Computed values

compound & space group & system & theory & remark & calculated band gap [eV] & lab value \\
\hline
Cd5OSe4 & I-4m2 & - & DFT-LDA & doubtful: the gap is so narrow that the bands may be crossed or inverted & 0.10 & - \\
ordered La$_3$Sn$_{0.5}$Si$_{0.5}$C & #225 & - & hybrid DFT (HSE06) & - & 0.00 & - \\
AsCdISr & #166 & - & rVV10 & - & 0.50 & - \\
Mn5Rh & P-62m & - & DFT (PBEsol) & - & 0.00 & - \\
AlCoTi & #107 & - & WC & - & 0.00 & - \\
AuLuOSe & #67 & - & hybrid DFT (HSE06) & - & 1.09 & - \\
BaAl2O4 & P6322 & +3% uniaxial strain along [0001] & B1WC & - & 5.46 & BaAl2O4 (P63): optical gap = 6.5 eV (roughly, at 10 K, by ultraviolet excitation spectroscopy, on a powder) \\
TiRhAg2Al8 & P422 & on the lattice of TiRhCu2Al8 & hybrid DFT (HSE06) & - & 0.00 & - \\
AsHf$_4$O$_2$Te & #187 & - & HSEsol & - & 0.00 & - \\
RuB2 & Pmmn & - & HISS & - & 0.00 & band gap = 0 eV (a metal, no gap) \\
AsB$_2$P & #115 & ε$_{biax}$ = +1.5% in the (100) plane, all other strains zero & DD-r²SCANH & - & 1.77 & - \\
GaPdPt$_2$ & #69 & - & hybrid DFT (HSE06) & - & 0.00 & - \\